Computed values

Formula & Space group & Case & Functional & Remark & Result & experiment \\
\hline
Fe3Pt2Ni3 & P4mm, no. 99 & - & PBEsol & - & cell length a 3.622 angstrom; lattice parameter c 7.356 angstrom; ρ 12.63 g/cm³; ⟨d_NN⟩ 2.537 angstrom & - \\
La2Ir2Ga3Sb3 & Cm, no. 8 & (001) biaxial strain, ε = +2% & PBE & - & cell length a 11.87 angstrom; cell parameter along the b axis 4.737 angstrom; lattice parameter c 9.259 angstrom; ρ 8.645 g/cm³; ⟨d_NN⟩ 2.673 angstrom; min. Ir–1NN distance 2.448 angstrom & - \\
NbReS4 & P-6m2, no. 187 & at 2 GPa & rev-vdW-DF2 & - & cell length a 3.254 angstrom; lattice parameter c 11.56 angstrom; ρ 6.381 g/cm³; ⟨d_NN⟩ 2.429 angstrom; mean distance d_avg of the 6 nearest atoms from the Nb site 2.458 angstrom & - \\
YSc2In3N6 & C2/m, no. 12 & under uniaxial strain of +1.6% in the [010] direction & PBEsol & - & cell length a 10.32 angstrom; cell parameter along the b axis 4.707 angstrom; lattice parameter c 6.523 angstrom; ρ 6.718 g/cm³; ⟨d_NN⟩ 2.254 angstrom; min. Y–1NN distance 2.353 angstrom & - \\
Co2Ni5Al7 & P2/m, no. 10 & (010) biaxial strain, ε = -1.2% & LDA & - & cell length a 6.266 angstrom; cell parameter along the b axis 2.848 angstrom; lattice parameter c 8.893 angstrom; ρ 6.347 g/cm³; ⟨d_NN⟩ 2.433 angstrom; min. Al–1NN distance 2.425 angstrom & - \\
MnFe3Ni4 & I4/mmm, no. 139 & under uniaxial strain of +1.5% in the [001] direction & PBE & - & cell length a 5.039 angstrom; lattice parameter c 7.216 angstrom; ρ 8.288 g/cm³; ⟨d_NN⟩ 2.520 angstrom; min. Mn–1NN distance 2.520 angstrom; longest center-to-vertex distance in the Mn coordination polyhedron 2.535 angstrom & - \\
LuBiAl2O6 & P4/mmm, no. 123 & at 10 GPa & PBE & - & cell length a 5.208 angstrom; lattice parameter c 3.672 angstrom; ρ 8.902 g/cm³; ⟨d_NN⟩ 1.988 angstrom; min. O–1NN distance 1.836 angstrom; longest center-to-vertex distance in the O coordination polyhedron 1.842 angstrom & - \\
Zr8CN7 & C2/m, no. 12 & under uniaxial strain of +2.4% in the [100] direction & PBE & - & cell length a 21.22 angstrom; cell parameter along the b axis 3.339 angstrom; lattice parameter c 5.618 angstrom; ρ 7.036 g/cm³; ⟨d_NN⟩ 2.291 angstrom; min. Zr–1NN distance 2.286 angstrom & - \\
AgCu2AuSn2 & I4mm & - & PBEsol & - & cell length a 4.114 angstrom; lattice parameter c 12.62 angstrom; ρ 10.41 g/cm³; ⟨d_NN⟩ 2.670 angstrom & - \\
Nb2AsP & Imm2, no. 44 & (001) biaxial strain, ε = -0.75% & PBEsol & - & cell length a 3.329 angstrom; cell parameter along the b axis 3.377 angstrom; lattice parameter c 11.53 angstrom; ρ 7.470 g/cm³; ⟨d_NN⟩ 2.534 angstrom; min. P–1NN distance 2.511 angstrom & - \\
MgScPtSi & P63mc & -3% uniaxial strain along [1-100] & PBEsol & - & cell length a 4.223 angstrom; lattice parameter c 8.684 angstrom; ρ 7.093 g/cm³; ⟨d_NN⟩ 2.608 angstrom; min. Pt–1NN distance 2.427 angstrom; longest center-to-vertex distance in the Pt coordination polyhedron 2.483 angstrom & - \\
Na3Mn2Ag2O6 & P-31m, no. 162 & - & PBE+U & - & cell length a 5.612 angstrom; lattice parameter c 6.275 angstrom & - \\
tetragonal rutile VO2 & - & at 5 GPa & r2SCAN & - & cell length a 4.541 angstrom; lattice parameter c 2.757 angstrom; ρ 4.845 g/cm³; ⟨d_NN⟩ 1.895 angstrom; min. V–1NN distance 1.895 angstrom; longest center-to-vertex distance in the V coordination polyhedron 1.910 angstrom & VO2 (rutile, P42/mnm) at ambient pressure: a = 4.53, c = 2.869 Å (tetragonal high-temperature phase); VO2 (tetragonal, P42/mnm) at ambient pressure: density = 4.65 g/cm³ (theoretical density) \\
Ga4AlAs5 & Imm2, no. 44 & under uniaxial strain of -0.75% in the [100] direction & PBEsol & - & cell length a 3.998 angstrom; cell parameter along the b axis 20.12 angstrom; lattice parameter c 5.701 angstrom; ρ 4.928 g/cm³; ⟨d_NN⟩ 2.458 angstrom; min. Ga–1NN distance 2.459 angstrom & - \\
CrVMoN3 & P3m1 & at 4.5 GPa & PBE & doubtful & cell length a 2.937 angstrom; lattice parameter c 7.348 angstrom; ρ 7.290 g/cm³; ⟨d_NN⟩ 2.062 angstrom; mean distance d_avg of the 6 nearest atoms from the Cr site 2.047 angstrom & - \\
GeSi3C3Sn & P3m1, no. 156 & at 3 GPa & rev-vdW-DF2 & - & cell length a 3.072 angstrom; lattice parameter c 13.48 angstrom; ρ 4.699 g/cm³; ⟨d_NN⟩ 1.997 angstrom; min. Ge–1NN distance 2.477 angstrom; longest center-to-vertex distance in the Ge coordination polyhedron 2.477 angstrom & - \\
B2 ScPt & Pm-3m & - & PBE & - & cell length a 3.302 angstrom; ρ 11.07 g/cm³; ⟨d_NN⟩ 2.859 angstrom & a = 3.27 Å (diffraction) \\
rhombohedral Sb & R-3m, no. 166 & at 4 GPa & PBEsol & - & cell length a 4.259 angstrom; lattice parameter c 10.58 angstrom; ρ 7.300 g/cm³; ⟨d_NN⟩ 2.909 angstrom; min. Sb–1NN distance 2.909 angstrom; longest center-to-vertex distance in the Sb coordination polyhedron 2.909 angstrom & Sb (R-3m) at ambient pressure: density = 6.69 g/cm³ (300 K); Sb (rhombohedral, R-3m) at ambient pressure: a = 4.307, c = 11.273 Å (hexagonal axes) \\
TiSnTe4 & P3m1, no. 156 & - & rev-vdW-DF2 & - & cell length a 3.959 angstrom; lattice parameter c 13.18 angstrom; ρ 6.282 g/cm³; ⟨d_NN⟩ 2.875 angstrom & - \\
InGaS2 & P-6m2 & -2.25% uniaxial strain along [1-100] & PBE+D3(BJ) & - & cell length a 3.676 angstrom; lattice parameter c 15.90 angstrom; ρ 4.374 g/cm³; ⟨d_NN⟩ 2.430 angstrom; min. S–1NN distance 2.370 angstrom; longest center-to-vertex distance in the S coordination polyhedron 2.495 angstrom & - \\
Sr2InTaO6 & C2/m, no. 12 & (100) biaxial strain, ε = +2% & PBE & - & cell length a 9.996 angstrom; cell parameter along the b axis 5.920 angstrom; lattice parameter c 5.949 angstrom; ρ 6.637 g/cm³; ⟨d_NN⟩ 2.133 angstrom; min. Sr–1NN distance 2.553 angstrom & - \\
HfSSe & - & atomically thin sheet, uniaxial strain ε_xx = -1.6%, x ∥ shortest lattice vector & LDA & - & cell length a 3.561 angstrom; cell parameter along the b axis 6.273 angstrom; ⟨d_NN⟩ 2.538 angstrom; vertical height h between the lowest and highest atoms 3.206 angstrom; min. Se–1NN distance 2.634 angstrom; longest center-to-vertex distance in the Se coordination polyhedron 2.638 angstrom & - \\
TaSiC2 & P3m1, no. 156 & (0001) biaxial strain, ε = +2% & PBEsol & - & cell length a 3.278 angstrom; lattice parameter c 16.07 angstrom; ρ 7.765 g/cm³; ⟨d_NN⟩ 1.967 angstrom; min. C–1NN distance 1.875 angstrom; longest center-to-vertex distance in the C coordination polyhedron 2.124 angstrom & - \\
SiGe & P3m1, no. 156 & at 1 GPa & PBEsol & - & cell length a 3.907 angstrom; lattice parameter c 12.81 angstrom; ρ 3.951 g/cm³; ⟨d_NN⟩ 2.376 angstrom; min. Ge–1NN distance 2.393 angstrom; longest center-to-vertex distance in the Ge coordination polyhedron 2.458 angstrom & - \\
In4GaSb5 & Cm, no. 8 & - & PBE & - & cell length a 15.35 angstrom; cell parameter along the b axis 4.632 angstrom; lattice parameter c 11.35 angstrom; ρ 5.380 g/cm³; ⟨d_NN⟩ 2.802 angstrom; ∠(a, c) of the conventional cell 119.5 degrees & - \\
Cd3Zn3C2Te2 & Cmm2, no. 35 & - & PBE & - & cell length a 7.224 angstrom; cell parameter along the b axis 8.286 angstrom; lattice parameter c 6.878 angstrom; ρ 6.555 g/cm³; ⟨d_NN⟩ 2.305 angstrom & - \\
HoCoGa & Pnma & - & PBE & - & cell length a 7.016 angstrom; cell parameter along the b axis 4.399 angstrom; lattice parameter c 6.844 angstrom & - \\
Ni2Ag3Cu2Ga & Pmmm & - & PBE & - & cell length a 3.820 angstrom; cell parameter along the b axis 4.049 angstrom; lattice parameter c 7.324 angstrom; ρ 9.350 g/cm³; ⟨d_NN⟩ 2.620 angstrom; min. Cu–1NN distance 2.631 angstrom & - \\
Ca2TiVO6 & P4/mmm, no. 123 & at 3 GPa & PBEsol & - & cell length a 3.778 angstrom; lattice parameter c 7.574 angstrom; ρ 4.224 g/cm³; ⟨d_NN⟩ 2.038 angstrom; min. Ti–1NN distance 1.889 angstrom; longest center-to-vertex distance in the Ti coordination polyhedron 1.921 angstrom & - \\
Sn2CSe6 & C222, no. 21 & at 1.5 GPa & PBEsol & - & cell length a 6.108 angstrom; cell parameter along the b axis 12.80 angstrom; lattice parameter c 7.163 angstrom; ρ 4.289 g/cm³; ⟨d_NN⟩ 2.231 angstrom; min. Se–1NN distance 1.976 angstrom & - \\
CuI2 & P4/mmm, no. 123 & - & PBE+D3(BJ) & - & cell length a 5.187 angstrom; lattice parameter c 4.169 angstrom; ρ 4.699 g/cm³; ⟨d_NN⟩ 2.593 angstrom & - \\
HfTiN2 & P4/mmm, no. 123 & - & PBEsol & - & cell length a 3.095 angstrom; lattice parameter c 4.367 angstrom; ρ 10.10 g/cm³; ⟨d_NN⟩ 2.184 angstrom; min. Ti–1NN distance 2.184 angstrom; longest center-to-vertex distance in the Ti coordination polyhedron 2.189 angstrom & - \\